DFT results

compound; space group; experiment; method; formation enthalpy [eV/atom]
I8 Na1 Np1 Sn2; P2/m, monoclinic; -; r2SCAN+U; -1.0
RbMnRuAs2; I-4m2; -; DFT-r2SCAN; -0.5
Cl8 Co2 Hg1 K1; P-1, triclinic; -; r2SCAN+U+rVV10; -1.0
Ca1 Co2 O14 P4; P1, triclinic; -; r2SCAN+U; -2.3
Cl12 Fe3 Sr1; R3c, rhombohedral; -; r2SCAN+U+rVV10; -1.2
Ca4 Cl1 F1 N2; R-3m, rhombohedral; -; DFT-r2SCAN; -2.0
Ba6 P1 Sb2; P21/c, monoclinic; -; r2SCAN+rVV10; -1.1
Fe1 O6 Sr2 Tc1; I4/m, tetragonal; -; r2SCAN+U; -2.5
Cu1 K2 O6 Se2; C2/m, monoclinic; -; DFT-r2SCAN; -1.3
Cr5 Mn1 Ta6; Immm, orthorhombic; -; DFT-r2SCAN; 0.0
BaZn2GaGe; I4mm; -; DFT-r2SCAN; -0.4
C7H12O10PbS; P-1, triclinic; -; r2SCAN+rVV10; -0.8
bismuth copper oxytelluride; P4/nmm, tetragonal; -; DFT-r2SCAN; -0.6
K2VF5·H2O; C2/c, monoclinic; -; r2SCAN+U; -2.6
Mg2CoGe; P63/mmc; -; DFT-r2SCAN; -0.1
AlSnAsO6; P-31c; -; DFT-r2SCAN; -2.1
La3ZnO6; Cmc21; -; DFT-r2SCAN; -3.0
Cu6 Ge2 Y1; P4/mmm, tetragonal; -; DFT-r2SCAN; -0.2
Sc4RhZn3; Pmmm; -; DFT-r2SCAN; -0.6
Ge4 Hf3 Zr2; P21/c, monoclinic; -; DFT-r2SCAN; -0.9
Cs1 F8 K2 Pa1; I-4m2, tetragonal; -; DFT-r2SCAN; -3.6
YFeIrGe2; I-4m2; -; DFT-r2SCAN; -0.6
Am1 Ba2 S6; P42/nmc, tetragonal; -; r2SCAN+rVV10; -1.7
Ca2 Np1 Rb3 Se6; C2/m, monoclinic; -; r2SCAN+rVV10; -1.7
Ta2Co3Ge; P63/mmc; -; DFT-r2SCAN; -0.2
tetragonal Sr8Fe8O23; -; -; r2SCAN+U; -2.3
Cs2 F6 Sb1 Tl1; R3, rhombohedral; -; DFT-r2SCAN; -2.6
Fe5 Pd5 Pt2; C2/m, monoclinic; -; DFT-r2SCAN; -0.2
Cr1 Cu3 O6; R-3, rhombohedral; -; DFT-r2SCAN; -1.0
Ag2 In1; Cmcm, orthorhombic; -; DFT-r2SCAN; -0.1
Cu4 Ni1 Pd3; Immm, orthorhombic; -; DFT-r2SCAN; 0.0
beta-TiCu4; -; formation enthalpy -27.65 kJ/mol (calorimetry); DFT-r2SCAN; -0.1